compound, symmetry, method, remark, result, lab value
lead hexaferrite, P63/mmc, B3LYP, -, calculated smallest valence-to-conduction band separation at the same k-point 3.15 eV, -
powellite (calcium molybdenum oxide), -, r²SCAN0, the highest polar mode's, zone-center transverse-optic mode frequency ωTO 827 1/cm, -
Heusler GaNbNi2, Fm-3m, r2SCAN, -, lattice parameter a 5.933 Å, a = 5.956 Å (experimental value quoted from Waki et al.)
cerium monosilicide, Pnma, PBEsol, -, V/N 22.3 Å³/atom, volume = 24.42 Å³/atom (diffraction)
bixbyite indium sesquioxide, Ia-3, r²SCAN+rVV10, -, lattice parameter a 10.129 Å, "a = 10.117 Å (cubic bixbyite, single crystal, flux-grown)"
niobium tin carbide MAX phase, P63/mmc, vdW-DF-cx, -, G_iso 87.9 GPa; polycrystalline Young's modulus E 226 GPa; polycrystalline Poisson's ratio ν 0.286; C11 274 GPa; C12 108 GPa; C13 138 GPa, Young's modulus = 216 GPa (211 MAX phase)
Heusler GaMnRu2, Fm-3m, revTPSS, -, lattice parameter a 5.918 Å, "a = 5.992 Å (L21, 298 K)"
cotunnite (PbCl2), Pnma, revPBE, -, lattice parameter a 7.725 Å; b-axis lattice constant 4.465 Å; lattice parameter c 15.082 Å, "a = 7.605 Å (compiled crystal data, on the paper's own axes)"
fergusonite lanthanum orthoniobate, C2/c, HSE06+D3, -, static dielectric constant 22.1, "static permittivity = 19.3 (ceramic, at microwave frequency)"
otavite (CdCO3), R-3c, LDA, -, C33 113 GPa; C44 39.4 GPa; C66 49.4 GPa, -
PdCrO2, R-3m, vdW-DF3-opt2, in its own antiferromagnetic order, net magnetic moment μ 0.00 μ_B/atom, -
gadolinium orthoaluminate perovskite, Pnma, optB86b-vdW, -, bulk modulus B0 194 GPa, "bulk modulus = 191 GPa (orthorhombic perovskite, single crystal, single-crystal XRD)"